Lattice constant a: calculated and measured

ilmenite-type ZnSnO3
- calculated, DFT-LDA: 5.269 Å
- calculated, DFT (PBEsol): 5.315 Å
- calculated, HSE06 hybrid DFT: 5.293 Å
- calculated, DFT (PBE): 5.378 Å
- calculated, r2SCAN meta-GGA: 5.299 Å
- measured: 5.284 Å (ilmenite, powder X-ray diffraction)

Ti4SiC3 (P63/mmc)
- calculated, r2SCAN meta-GGA: 3.072 Å
- measured: 3.07 Å

Ti2AlN (P63/mmc)
- calculated, PBE+D3: 2.957 Å
- calculated, DFT (PBEsol): 2.965 Å
- calculated, revPBE: 3.007 Å
- calculated, OFR2: 2.966 Å
- calculated, DFT (PBE): 2.995 Å
- measured: 2.991 Å (hexagonal H phase)

full-Heusler CrFe2Si
- calculated, DFT (PBEsol): 5.526 Å
- measured: 5.668 Å (295 K, powder X-ray diffraction)
- measured: 5.679 Å (X-ray diffraction)

Na2NbF6 (P42/mnm)
- calculated, r2SCAN meta-GGA: 5.004 Å
- measured: 5.042 Å (trirutile, powder)

okayamalite (Ca2B2SiO7)
- calculated, HSE06 hybrid DFT: 7.096 Å
- calculated, r2SCAN meta-GGA: 7.114 Å
- measured: 7.125 Å (diffraction)

RbNaS (P4/nmm)
- calculated, r2SCAN meta-GGA: 4.69 Å
- calculated, HSE06 hybrid DFT: 4.704 Å
- calculated, DFT (PBEsol): 4.649 Å
- measured: 4.696 Å (diffraction)
- measured: 4.711 Å (anti-PbFCl)

Rb2KInF6 (Fm-3m)
- calculated, r2SCAN meta-GGA: 9.126 Å
- calculated, DFT (PBEsol): 9.123 Å
- measured: 9.091 Å (298 K, X-ray powder diffraction)
- measured: 9.091 Å (298 K, diffraction)